* tetragonal Nb2Cr (space group I4/mcm): MACE-MPA-0 (machine-learned potential) min. optical phonon freq. at Γ (imag. as negative) 12.63 cm-1
* orthorhombic ReRh2 (space group Immm): WC volume 13.9 A^3/atom
* monoclinic ordered AgGaSe0.5S0.5Te (space group C2), +1% biaxial strain in the (001) plane: HSE (remark: without LO-TO splitting) top zone-centre optical mode 318 cm-1
* tetragonal MnN, -1.5% uniaxial strain along [110]: r2SCAN+rVV10 volume 9.0 A^3/atom
* monoclinic ordered SbN2Se0.5S1.5 (space group Cm): HSE06+D3(BJ) D(E) averaged from about 0.4 eV below to about 0.4 eV above EF 0.281 states/eV per atom, mixing energy relative to SbN2Se2 and SbN2S2 in the C2/m structure 1.509 meV per atom
* orthorhombic FeAl (space group Imma): MS-PBEl (remark: doubtful: it relaxed to a cell whose proportions differ from the given one's by over 8%) D(E) averaged from about 0.2 eV below to about 0.2 eV above EF 0.541 states/eV per atom, mean carrier speed at the Fermi energy 4.031 10⁵ m/s, spin polarization near the Fermi level -28.35 %, maximum spin magnetic moment on a single atom 2.092 μ_B; vs experiment: FeAl (Pm-3m): ordered moment = 0 μB (for Fe)
* rhombohedral SrPdCl6 (space group R-3m): r²SCAN D_calc 3.068 g/cm3, average nearest-neighbor distance ⟨dNN⟩ 2.413 Å, a-axis lattice constant 10.17 Å, unit-cell edge length c 7.369 Å, first-shell ⟨d⟩ at the Cl site 2.331 Å
* monoclinic Pd5Sn (space group C2), on the lattice of Ag5Sn: r²SCAN (remark: without LO-TO splitting) top zone-centre optical mode 127 cm-1
* tetragonal Y3Co2Ga (space group P4/mmm), -1.5% biaxial strain in the (001) plane: r2SCAN+rVV10 theoretical bandgap energy 0.00 eV
* CsMg4As3 (space group P4/mmm): PBEsol+D3(BJ) (remark: doubtful) static dielectric constant ε0 12.8
* Ba4PO (space group P2/m): HSE D(E) averaged from about 0.2 eV below to about 0.2 eV above EF 0.662 states/eV per atom
* hexagonal CuCo5 (space group P-62m): mBEEF volume 10.7 A^3/atom
* tetragonal ordered CuBr0.5I0.5 (space group P42cm): MACE-MPA-0+D3(BJ) (machine-learned potential) heat of formation -0.27 eV/atom
* orthorhombic CaGaSi (space group Imma): GGA-PBEsol intrinsic resistivity at 300 K 16.5 μΩ cm
* trigonal Li2SnN2 (space group P-3m1): HSE theoretical bandgap energy 3.19 eV
* Ca2PdSi (space group Amm2): GGA-PBEsol D(E) averaged from about 0.2 eV below to about 0.2 eV above EF 0.617 states/eV per atom, mean carrier speed at the Fermi energy 4.058 10⁵ m/s, arithmetic mean of the Voigt and Reuss shear moduli 17.96 GPa, Hill-averaged Young's modulus 47.94 GPa, direction-averaged Drude plasma frequency 3.902 eV, bulk resistivity × MFP, directional mean 17.08 10⁻¹⁶ Ω m²